First-principles data

CdSe (R-3m) by HSE06+D3 => calculated band-gap energy 1.34 eV [measured: CdSe (hexagonal, P63mc): band gap = 1.7 eV]
monoclinic WSeS (tungsten sulfide selenide) (C2/m), C2/m order with 65% unlike pairs by PET-OMAD-S+D3(BJ) (machine-learned potential) => formation energy from the elements -0.80 eV atom⁻¹
Ir2PtPd (P4/mmm) by mBEEF => cell volume per atom 14.0 Å³ per atom
rhombohedral B2 O6 Sn1 V1 (R-3), -1.6% uniaxial strain along [0001] by r2SCAN meta-GGA => cell volume per atom 10.7 Å³ per atom
monoclinic HgMoO4 (mercuric molybdate) (P2/c) by WC => cell volume per atom 12.8 Å³ per atom [measured: HgMoO4 (C2/c): volume = 13.58 Å³/atom (diffraction)]
Ta3Mo4 (R3m) by DFT (PBEsol) => formation energy from the elements -0.14 eV atom⁻¹
Zr3Nb3Ir2 (Pmm2) by r2SCAN+D3(BJ)-ATM+SOC => formation energy from the elements -0.48 eV atom⁻¹
cubic ordered Nb3In0.5Ga0.5 (Pm-3), +1.2% uniaxial strain along [111] by DFT (PBEsol) => cell volume per atom 17.5 Å³ per atom
Pt3Ni4Ge4 (P3m1) by SOGGA (remark: doubtful: it includes the strain energy of another functional's geometry) => formation energy from the elements -0.33 eV atom⁻¹
rhombohedral Ag1 Au3 Sn4 (R3) by DFT-LDA => cell volume per atom 20.9 Å³ per atom
monoclinic Ag1 Ga1 O1 S1 (C2) by DFT-LDA (remark: doubtful: a label or description may not fit the structure that was computed) => cell volume per atom 16.4 Å³ per atom
trigonal Ca1 Ge2 S3 (P-3m1) by DFT (PBEsol) (remark: doubtful) => average ε∞ 13.39, long-wavelength index of refraction (isotropic average) 3.659
antiperovskite Cu4N by DFT-LDA => density of states within about 0.2 eV of the Fermi energy 0.332 states/eV per atom
monoclinic Cl5 H1 Si2 (P2_1/c) by rVV10 => hole effective mass mh* harmonically averaged over directions 2.634 m_e
Ta6FeAl2 (P-62m) by SOGGA => cell volume per atom 16.3 Å³ per atom
tetragonal Pd7 Ta1 (I4/mmm) by AM05 (remark: doubtful: it includes the strain energy of another functional's geometry) => formation energy from the elements -0.34 eV atom⁻¹